Relaxed structures from a DFT study of Ge on Pb's site in PbS (Fm-3m)

They can include metastable forms and reference structures, such as a clean host or a free molecule. Learned potentials proposed many of the starting structures, and made any amorphous part.

A periodic cell (GePb26S27), relaxed in r2SCAN+rVV10:
54
Lattice="8.9129 0 -8.9129 0 8.9129 -8.9129 8.9129 8.9129 0" pbc="T T T"
Pb 11.938 11.925 -17.768
Ge 9.112 9.068 -17.61
S 8.895 8.953 -15.112
S 11.837 11.893 -14.898
S 14.805 14.846 -14.919
Pb 6.008 8.927 -14.83
Pb 11.955 8.938 -14.783
Pb 8.97 11.924 -14.802
Pb 14.909 11.901 -14.805
Pb 11.942 14.878 -14.801
S 8.854 5.924 -11.961
S 5.856 8.904 -11.967
S 11.815 8.907 -11.928
S 8.859 11.867 -11.94
S 14.801 11.865 -11.937
S 11.819 14.845 -11.931
Pb 5.998 5.954 -11.832
Pb 11.929 5.959 -11.828
Pb 2.992 8.929 -11.816
Pb 8.962 8.912 -11.835
Pb 14.959 8.925 -11.788
Pb 5.991 11.887 -11.837
Pb 11.938 11.9 -11.832
Pb 8.965 14.892 -11.803
S 5.862 5.921 -8.971
S 11.807 5.944 -8.961
S 8.791 8.792 -9.031
S 5.882 11.862 -8.966
S 11.832 11.894 -8.955
S 8.862 14.766 -8.964
S 8.882 2.667 -8.941
Pb 5.998 2.954 -8.864
Pb 2.99 5.961 -8.857
Pb 8.958 5.95 -8.871
S 2.697 8.948 -8.923
Pb 5.99 8.914 -8.865
Pb 11.961 8.934 -8.86
S 14.762 8.909 -8.95
Pb 8.96 11.928 -8.87
Pb 6.029 14.889 -8.866
S 5.898 2.959 -6
S 2.919 5.938 -5.992
S 8.862 5.947 -6.016
S 5.892 8.907 -6.013
S 11.841 8.919 -5.987
S 8.869 11.899 -5.991
Pb 3.028 2.989 -5.886
Pb 0.057 5.959 -5.923
Pb 5.997 5.959 -5.897
Pb 8.972 8.932 -5.878
S 8.879 8.913 -3.078
S 2.911 2.959 -3.013
S 5.884 5.934 -3.028
Pb 0.052 2.948 -2.92

A periodic cell (GePb26S27, charge +2), relaxed in r2SCAN+rVV10 with forces of up to 0.10 eV/Å left:
54
Lattice="8.9129 0 -8.9129 0 8.9129 -8.9129 8.9129 8.9129 0" pbc="T T T"
S 8.291 8.879 -15.714
Pb 11.879 8.923 -14.804
S 11.853 11.886 -14.85
Pb 14.792 11.956 -14.795
S 14.821 14.85 -14.826
S 8.912 11.893 -11.954
S 8.908 5.949 -11.93
Pb 8.955 8.894 -11.882
S 11.885 8.915 -11.886
Pb 14.783 8.922 -11.89
Pb 11.868 11.933 -11.878
S 14.851 11.881 -11.852
S 11.88 14.879 -11.881
Pb 14.842 14.815 -11.838
S 5.969 8.915 -11.7
S 9.149 8.773 -9.143
S 9.022 2.719 -9.029
Pb 8.966 5.912 -8.976
Pb 11.884 8.896 -8.962
S 8.953 14.711 -8.957
Pb 5.933 3.051 -8.856
S 5.991 5.887 -8.886
S 11.923 5.944 -8.911
S 3.12 8.943 -8.894
Pb 5.873 8.947 -8.907
Pb 3.03 11.929 -8.913
S 6.003 11.913 -8.881
Pb 8.945 11.903 -8.947
S 11.951 11.887 -8.911
Pb 6.016 14.791 -8.865
Pb 11.863 14.854 -8.911
S 15.73 8.874 -8.29
S 8.881 5.89 -5.994
S 11.689 8.922 -5.966
S 8.88 11.904 -6.007
Pb 8.85 14.795 -6.033
Pb 2.924 3.03 -5.942
S 5.895 2.967 -5.896
Pb 8.852 3.052 -5.939
Pb 5.878 5.894 -5.893
Pb 11.828 5.907 -5.942
S 2.94 5.953 -5.947
Pb 8.903 8.941 -5.864
S 5.721 8.912 -5.731
Pb 5.608 0.021 -5.611
S 8.892 8.954 -3.099
S 2.974 2.949 -2.973
Pb 2.958 5.909 -2.972
Pb 8.9 5.944 -2.956
Pb 8.906 11.933 -3.036
Pb 5.934 3.028 -2.931
S 5.944 5.946 -2.949
Pb 11.806 8.917 -2.901
Ge 0.252 0.301 -0.268

A periodic cell (GePb26S27), relaxed in r2SCAN+rVV10 with forces of up to 0.13 eV/Å left:
54
Lattice="8.9129 0 -8.9129 0 8.9129 -8.9129 8.9129 8.9129 0" pbc="T T T"
S 8.879 8.952 -15.125
S 11.91 11.907 -14.883
Pb 14.857 11.922 -14.88
S 14.876 14.883 -14.891
Pb 5.967 5.968 -11.911
S 8.943 5.964 -11.916
S 5.972 8.936 -11.893
Pb 8.946 8.936 -11.899
S 11.908 8.933 -11.903
S 8.944 11.904 -11.91
Pb 11.893 11.901 -11.913
S 14.891 11.908 -11.902
S 11.909 14.877 -11.914
Pb 8.947 5.954 -8.954
S 9.054 8.841 -9.05
Pb 11.884 8.939 -8.963
S 8.918 2.737 -8.919
Pb 5.949 3.022 -8.943
Pb 2.96 5.997 -8.948
S 5.977 5.971 -8.942
S 11.909 5.958 -8.946
S 3.086 8.926 -8.932
Pb 5.926 8.949 -8.946
S 15.137 8.957 -8.881
S 5.975 11.922 -8.934
S 11.923 11.898 -8.943
Pb 8.931 11.96 -8.949
Pb 5.992 14.874 -8.936
S 8.928 14.857 -8.931
Ge 8.705 0.132 -8.717
S 5.97 2.995 -5.968
Pb 8.918 3.023 -5.976
S 2.997 5.967 -5.98
Pb 5.955 5.964 -5.961
S 8.934 5.964 -5.98
Pb 11.892 5.968 -5.975
Pb 2.985 8.94 -6.021
S 11.892 8.935 -5.967
S 8.938 11.911 -5.966
Pb 11.886 11.912 -5.98
Pb 8.928 14.877 -6.004
Pb 5.916 0.03 -5.923
S 5.936 8.938 -5.939
Pb 8.929 8.949 -5.935
S 8.931 8.94 -3.078
Pb 2.941 0.024 -2.963
S 3.001 2.989 -3
Pb 5.956 2.997 -3.003
Pb 2.988 5.969 -2.999
S 5.977 5.966 -2.996
Pb 8.937 6.007 -2.97
Pb 6 8.942 -3.01
Pb 8.927 11.869 -2.983
Pb 2.958 2.951 -0.035

A periodic cell (GePb63S64), relaxed in r2SCAN+rVV10:
128
Lattice="-11.8838 0 11.8838 0 11.8838 11.8838 -11.8838 11.8838 0" pbc="T T T"
Pb -2.929 2.925 0.027
Pb -8.922 8.92 0.028
S -11.827 11.91 2.718
Pb -11.844 8.919 2.948
Pb -5.906 2.97 2.993
S -2.939 2.965 2.986
Pb -8.877 5.941 2.996
S -5.911 5.939 2.989
S -8.885 8.911 2.988
Pb -14.808 11.886 2.95
S -14.833 11.88 5.939
Pb -8.879 2.971 5.966
S -5.911 2.967 5.961
Pb -11.851 5.944 5.968
S -8.883 5.94 5.962
Pb -5.905 5.942 5.968
S -2.94 5.938 5.959
Pb -14.816 8.914 5.959
S -11.853 8.909 5.958
Pb -8.881 8.909 5.965
S -5.911 8.909 5.961
Pb -17.784 11.88 5.971
Pb -11.842 11.886 5.985
S -8.902 11.882 5.954
Pb -14.823 14.849 5.962
S -11.852 14.841 5.965
S -11.868 11.876 8.821
Pb -11.844 2.924 8.941
S -8.885 2.966 8.933
Pb -14.817 5.932 8.939
S -11.854 5.933 8.924
Pb -8.881 5.94 8.933
S -5.912 5.938 8.932
Pb -17.797 8.914 8.939
S -14.828 8.906 8.927
Pb -11.852 8.893 8.917
S -8.882 8.909 8.929
Pb -5.901 8.912 8.938
S -2.938 8.912 8.933
Pb -20.804 11.886 8.948
S -17.812 11.88 8.92
Pb -14.835 11.877 8.92
Pb -8.866 11.88 8.939
S -5.919 11.879 8.914
Pb -17.792 14.849 8.933
S -14.825 14.849 8.929
Pb -11.851 14.863 8.935
S -8.883 14.852 8.935
Pb -14.818 17.828 8.938
S -11.855 17.824 8.918
S -11.818 2.734 11.938
Pb -17.787 5.944 11.906
S -14.833 5.93 11.902
S -8.9 5.936 11.905
Pb -11.846 5.964 11.91
S -11.854 8.82 11.902
S -17.798 8.907 11.903
Pb -14.838 8.894 11.902
Pb -8.868 8.912 11.905
S -5.906 8.901 11.902
S -21.036 11.911 11.93
Pb -17.773 11.886 11.913
S -14.934 11.877 11.887
Pb -11.838 11.891 11.915
S -8.966 11.876 11.895
Pb -5.87 11.883 11.907
S -3.011 11.883 11.898
S -17.791 14.839 11.904
S -11.853 14.788 11.902
S -5.9 14.846 11.903
Pb -20.739 14.876 11.917
Pb -14.82 14.865 11.903
Pb -8.881 14.852 11.908
Pb -17.774 17.841 11.906
S -14.839 17.822 11.901
S -8.892 17.831 11.905
Pb -11.848 17.864 11.908
S -11.845 20.74 11.912
Pb -14.78 20.834 11.908
Ge -23.548 12.082 12.091
S -11.862 11.875 14.789
Pb -14.823 5.939 14.875
S -11.852 5.935 14.856
Pb -17.791 8.908 14.874
S -14.827 8.908 14.872
Pb -11.851 8.911 14.887
S -8.882 8.913 14.874
Pb -20.742 11.89 14.899
S -17.803 11.881 14.851
Pb -14.817 11.878 14.891
Pb -8.872 11.882 14.883
S -5.911 11.881 14.857
Pb -23.723 14.875 14.901
S -20.762 14.856 14.879
Pb -17.784 14.858 14.883
S -14.821 14.851 14.872
Pb -11.848 14.851 14.873
S -8.884 14.85 14.872
Pb -20.755 17.831 14.885
S -17.794 17.822 14.873
Pb -14.818 17.828 14.875
S -11.852 17.83 14.865
Pb -17.786 20.795 14.874
S -14.822 20.795 14.867
S -11.853 8.903 17.85
S -14.84 11.88 17.834
S -8.897 11.882 17.846
S -17.794 14.851 17.846
S -20.766 17.823 17.847
S -14.823 17.821 17.842
S -17.796 20.794 17.844
Pb -14.818 8.913 17.853
Pb -17.774 11.88 17.864
Pb -11.848 11.883 17.884
Pb -14.818 14.85 17.853
S -11.853 14.849 17.855
Pb -20.756 14.858 17.857
Pb -23.734 17.841 17.866
Pb -17.787 17.828 17.853
Pb -20.765 20.796 17.853
S -11.854 11.885 20.743
Pb -17.786 14.849 20.821
S -14.821 14.844 20.818
Pb -20.765 17.828 20.823
S -17.797 17.821 20.816
S -20.772 20.796 20.817
Pb -14.779 11.881 20.859
Pb -23.732 20.834 20.86

A periodic cell (GePb63S64), relaxed in r2SCAN+rVV10:
128
Lattice="-11.8838 0 11.8838 0 11.8838 11.8838 -11.8838 11.8838 0" pbc="T T T"
Ge -0.194 0.177 0.182
S -11.907 11.899 2.698
S -2.977 2.965 2.965
Pb -0.008 2.981 2.981
S -5.939 5.929 2.959
Pb -2.974 5.941 2.965
S -8.914 8.904 2.952
S -5.942 2.96 5.931
Pb -2.976 2.966 5.941
S -8.913 5.931 5.927
Pb -5.948 5.937 5.937
S -2.97 5.93 5.929
S -11.885 8.906 5.937
Pb -8.914 8.907 5.923
S -5.941 8.902 5.931
S -14.843 11.874 5.929
S -8.917 11.873 5.925
Pb -5.944 11.872 5.932
S -11.886 14.834 5.942
Pb -8.911 14.843 5.931
Pb -11.886 11.879 5.964
S -11.874 11.866 8.806
S -8.915 2.951 8.902
Pb -5.946 2.961 8.906
S -11.881 5.93 8.898
Pb -8.912 5.924 8.904
S -5.937 5.931 8.901
Pb -2.968 5.938 8.903
S -14.851 8.899 8.901
Pb -11.88 8.886 8.886
S -8.909 8.901 8.898
Pb -5.934 8.904 8.903
S -2.965 8.907 8.905
Pb 0 8.944 8.943
S -17.823 11.873 8.895
Pb -14.858 11.874 8.896
Pb -8.888 11.873 8.878
S -5.934 11.871 8.906
S -14.853 14.846 8.905
S -8.911 14.843 8.901
Pb -5.942 14.843 8.9
Pb -11.881 14.854 8.903
S -11.882 17.815 8.889
S -11.92 2.743 11.909
S -14.833 5.926 11.874
S -8.907 5.927 11.871
Pb -5.95 5.935 11.87
Pb -11.889 5.957 11.879
S -11.882 8.827 11.873
S -17.832 8.893 11.874
Pb -14.862 8.904 11.871
Pb -8.898 8.889 11.869
S -5.944 8.904 11.873
S -20.732 11.876 11.871
Pb -17.86 11.875 11.871
S -14.769 11.866 11.865
Pb -11.888 11.884 11.877
S -8.812 11.869 11.867
Pb -5.977 11.88 11.876
S -2.703 11.898 11.898
Pb -20.809 14.803 11.876
S -17.837 14.839 11.876
Pb -14.851 14.845 11.872
S -11.885 14.785 11.875
S -5.951 14.831 11.874
Pb -8.915 14.857 11.871
Pb -2.992 14.866 11.881
S -14.842 17.825 11.873
S -8.896 17.812 11.871
Pb -11.885 17.857 11.875
Pb -14.814 20.794 11.879
S -11.894 20.752 11.886
S -11.883 5.927 14.825
Pb -8.909 5.931 14.84
Pb -17.829 8.907 14.842
S -14.854 8.905 14.844
Pb -11.882 8.902 14.85
S -8.911 8.901 14.842
Pb -5.943 8.901 14.842
Pb -20.796 11.877 14.793
S -17.832 11.874 14.843
Pb -14.84 11.875 14.832
S -11.872 11.864 14.764
Pb -8.906 11.874 14.847
S -5.938 11.872 14.832
S -20.797 14.841 14.843
Pb -17.825 14.845 14.844
S -14.854 14.842 14.843
Pb -11.883 14.841 14.838
S -8.915 14.844 14.843
Pb -5.953 14.847 14.848
S -17.823 17.815 14.844
Pb -14.853 17.816 14.845
S -11.882 17.824 14.835
Pb -8.914 17.82 14.841
S -14.853 20.786 14.842
Pb -11.889 20.793 14.804
Pb -2.989 11.881 14.863
Pb -14.852 8.906 17.819
S -11.884 8.897 17.822
S -14.854 11.874 17.826
S -8.907 11.873 17.811
Pb -5.957 11.871 17.831
S -17.827 14.845 17.816
Pb -14.854 14.845 17.814
S -11.886 14.843 17.83
Pb -8.916 14.845 17.817
Pb -23.763 17.833 17.832
S -20.796 17.813 17.81
Pb -17.831 17.821 17.819
S -14.854 17.816 17.814
Pb -11.88 17.819 17.821
Pb -20.798 20.787 17.82
S -17.824 20.786 17.814
Pb -14.852 20.786 17.817
Pb -11.884 11.876 17.85
S -11.881 11.878 20.726
Pb -14.803 11.879 20.786
Pb -8.945 11.874 20.819
S -14.853 14.842 20.787
Pb -11.888 14.803 20.797
Pb -20.795 17.824 20.785
S -17.82 17.813 20.785
Pb -14.85 17.815 20.784
S -20.797 20.79 20.787
Pb -17.83 20.788 20.788
Pb -17.842 17.831 23.753
Pb -20.837 20.828 23.756

A periodic cell (GePb26S27), relaxed in HSE06 with forces of up to 0.11 eV/Å left:
54
Lattice="8.9129 0 -8.9129 0 8.9129 -8.9129 8.9129 8.9129 0" pbc="T T T"
Pb 11.944 11.927 -17.76
Ge 9.133 9.092 -17.607
S 8.909 8.966 -15.155
S 11.84 11.893 -14.896
S 14.802 14.846 -14.924
Pb 6.013 8.934 -14.827
Pb 11.958 8.941 -14.782
Pb 8.982 11.926 -14.797
Pb 14.915 11.906 -14.801
Pb 11.944 14.882 -14.798
S 8.853 5.929 -11.965
S 5.858 8.903 -11.967
S 11.806 8.903 -11.927
S 8.855 11.863 -11.939
S 14.797 11.86 -11.94
S 11.811 14.846 -11.933
Pb 6.006 5.96 -11.823
Pb 11.931 5.962 -11.824
Pb 2.999 8.934 -11.816
Pb 8.961 8.904 -11.828
Pb 14.958 8.928 -11.785
Pb 5.996 11.886 -11.83
Pb 11.943 11.905 -11.827
Pb 8.97 14.89 -11.794
S 8.762 8.753 -9.061
S 5.857 5.926 -8.971
S 11.798 5.95 -8.964
S 5.883 11.86 -8.968
S 11.839 11.909 -8.958
S 8.857 14.711 -8.966
S 8.887 2.632 -8.935
Pb 6.003 2.948 -8.858
Pb 8.957 5.964 -8.873
Pb 6.004 8.909 -8.87
Pb 11.954 8.934 -8.856
S 14.707 8.914 -8.949
S 2.672 8.963 -8.915
Pb 8.965 11.932 -8.863
Pb 6.035 14.89 -8.858
Pb 2.996 5.964 -8.849
S 5.893 2.954 -6.005
S 2.916 5.936 -5.995
S 8.859 5.954 -6.026
S 5.896 8.905 -6.019
S 11.85 8.917 -5.972
S 8.865 11.912 -5.983
Pb 3.03 2.989 -5.885
Pb 0.065 5.961 -5.918
Pb 6.005 5.962 -5.898
Pb 8.973 8.934 -5.869
S 8.875 8.916 -3.108
S 2.905 2.954 -3.018
S 5.88 5.936 -3.03
Pb 0.058 2.945 -2.915

A periodic cell (GePb26S27, charge +2), relaxed in HSE06:
54
Lattice="8.9129 0 -8.9129 0 8.9129 -8.9129 8.9129 8.9129 0" pbc="T T T"
S 8.294 8.876 -15.725
Pb 11.921 8.926 -14.806
S 11.86 11.889 -14.845
Pb 14.793 11.97 -14.796
S 14.827 14.841 -14.832
S 8.91 11.897 -11.952
S 8.911 5.951 -11.912
S 11.887 8.914 -11.887
Pb 14.787 8.927 -11.932
Pb 11.869 11.931 -11.879
S 14.846 11.885 -11.86
Pb 17.821 11.936 -11.939
Pb 8.901 14.848 -11.865
S 11.876 14.873 -11.877
Pb 8.954 8.886 -11.841
Pb 14.842 14.811 -11.838
S 5.958 8.916 -11.721
S 9.131 8.765 -9.125
S 9.022 2.716 -9.029
Pb 8.964 5.927 -8.973
Pb 11.844 8.888 -8.959
Pb 5.923 3.065 -8.861
S 5.984 5.871 -8.891
S 11.905 5.945 -8.914
S 3.108 8.945 -8.9
Pb 5.836 8.948 -8.945
S 5.992 11.914 -8.886
Pb 8.939 11.922 -8.941
S 11.948 11.891 -8.911
S 8.943 14.668 -8.947
Pb 6.019 14.779 -8.864
Pb 11.86 14.846 -8.912
S 15.741 8.873 -8.292
S 8.887 5.875 -5.989
S 11.71 8.923 -5.954
S 8.883 11.906 -5.998
Pb 8.85 14.784 -6.036
Pb 2.926 3.036 -5.938
S 5.895 2.97 -5.897
Pb 8.857 3.065 -5.928
S 2.946 5.95 -5.947
Pb 5.883 5.886 -5.895
Pb 11.829 5.903 -5.942
Pb 8.941 8.945 -5.83
S 5.739 8.912 -5.749
Pb 5.623 0.028 -5.627
S 8.899 8.956 -3.091
S 2.974 2.955 -2.973
Pb 2.958 5.913 -2.971
S 5.944 5.944 -2.953
Pb 2.897 0.008 -2.905
Pb 5.929 3.035 -2.935
Ge 0.251 0.325 -0.262
Pb 3.021 3.02 -0.003

A periodic cell (GePb26S27), relaxed in DD-RSH-CAM:
54
Lattice="8.9129 0 -8.9129 0 8.9129 -8.9129 8.9129 8.9129 0" pbc="T T T"
Pb 11.942 11.924 -17.766
Ge 9.115 9.07 -17.616
S 8.91 8.959 -15.141
S 11.84 11.89 -14.896
S 14.805 14.844 -14.921
Pb 6.012 8.933 -14.836
Pb 11.963 8.935 -14.781
Pb 8.972 11.928 -14.795
Pb 14.913 11.9 -14.807
Pb 11.942 14.878 -14.798
S 8.854 5.93 -11.957
S 5.863 8.905 -11.964
S 11.808 8.906 -11.93
S 8.855 11.865 -11.939
S 14.8 11.862 -11.937
S 11.816 14.845 -11.932
Pb 5.995 5.957 -11.831
Pb 11.937 5.961 -11.83
Pb 2.992 8.93 -11.81
Pb 8.967 8.918 -11.835
Pb 14.959 8.92 -11.782
Pb 5.994 11.891 -11.837
Pb 11.934 11.901 -11.828
Pb 8.964 14.892 -11.796
S 5.866 5.923 -8.971
S 11.8 5.948 -8.962
S 8.78 8.773 -9.044
S 14.738 8.911 -8.952
S 5.883 11.864 -8.969
S 11.835 11.899 -8.957
S 8.857 14.75 -8.965
S 8.886 2.643 -8.933
Pb 6 2.943 -8.857
Pb 2.987 5.964 -8.852
Pb 8.959 5.95 -8.869
Pb 5.992 8.916 -8.861
Pb 11.968 8.936 -8.862
S 2.677 8.955 -8.914
Pb 8.963 11.934 -8.869
Pb 6.034 14.898 -8.866
S 5.895 2.96 -6.002
S 2.916 5.939 -5.993
S 8.861 5.953 -6.024
S 5.894 8.906 -6.013
S 11.839 8.919 -5.98
S 8.867 11.902 -5.99
Pb 3.029 2.994 -5.888
Pb 0.063 5.958 -5.927
Pb 5.996 5.96 -5.893
Pb 8.966 8.934 -5.868
S 8.875 8.912 -3.09
S 2.91 2.957 -3.016
S 5.883 5.933 -3.029
Pb 0.058 2.941 -2.917

A periodic cell (GePb26S27, charge +2), relaxed in DD-RSH-CAM:
54
Lattice="8.9129 0 -8.9129 0 8.9129 -8.9129 8.9129 8.9129 0" pbc="T T T"
S 8.293 8.879 -15.727
Pb 11.907 8.926 -14.804
S 11.859 11.888 -14.844
Pb 14.796 11.965 -14.798
S 14.828 14.842 -14.833
S 8.91 11.896 -11.951
S 8.91 5.954 -11.914
Pb 8.955 8.889 -11.851
S 11.886 8.914 -11.886
Pb 14.785 8.926 -11.919
Pb 11.868 11.932 -11.878
S 14.844 11.883 -11.858
Pb 17.82 11.938 -11.94
Pb 8.901 14.85 -11.866
S 11.875 14.876 -11.877
Pb 14.843 14.813 -11.838
S 5.962 8.916 -11.714
S 9.137 8.769 -9.131
S 9.021 2.708 -9.028
Pb 8.963 5.923 -8.972
Pb 11.856 8.89 -8.96
Pb 5.927 3.055 -8.863
S 5.982 5.871 -8.893
S 11.905 5.947 -8.914
S 3.107 8.946 -8.896
Pb 5.846 8.948 -8.934
S 5.991 11.917 -8.886
Pb 8.939 11.917 -8.94
S 11.947 11.89 -8.91
S 8.941 14.671 -8.946
Pb 6.018 14.79 -8.867
Pb 11.86 14.847 -8.912
S 15.744 8.873 -8.291
S 8.889 5.875 -5.987
S 11.702 8.924 -5.959
S 8.884 11.908 -5.997
Pb 8.852 14.794 -6.036
Pb 2.926 3.035 -5.938
S 5.896 2.969 -5.898
Pb 8.86 3.056 -5.93
Pb 5.885 5.891 -5.898
Pb 11.829 5.905 -5.943
S 2.945 5.952 -5.946
Pb 8.93 8.944 -5.84
S 5.734 8.912 -5.744
Pb 5.624 0.027 -5.628
S 8.895 8.957 -3.09
S 2.972 2.952 -2.972
Pb 2.957 5.912 -2.971
S 5.943 5.946 -2.953
Pb 2.9 0.008 -2.908
Pb 5.93 3.033 -2.934
Ge 0.257 0.312 -0.266
Pb 3.022 3.021 -0.001
